Simulation summary

B2 PdCu (space group Pm-3m) by optB86b-vdW → mean atomic volume 13 Å³/atom; vs observed: volume = 13.34 Å³/atom (diffraction)
Pt2Cu3 (space group P-3m1) by SevenNet-0 (machine-learned potential) → ΔH_f 0.1 eV/atom
ZnO (space group F-43m) by PBE → hole effective mass (harmonic mean over directions) 0.350 m0; vs observed: ZnO (wurtzite, P63mc): hole mass = 0.58 m_e
rhombohedral ordered In0.5Ga0.5N (space group R-3m, rhombohedral), -3% (0001) biaxial strain by PBEsol → mean atomic volume 10 Å³/atom